First-principles data

PBE run on MgF2 (space group P63/mmc) finished: formation enthalpy = -3.37 eV/atom; vs expt.: MgF2 (P42/mnm): formation enthalpy = -1124 kJ/mol (quoted CODATA key value)
r2SCAN+U run on KCr3F9 (space group C2/c) finished: formation enthalpy = -3.00 eV/atom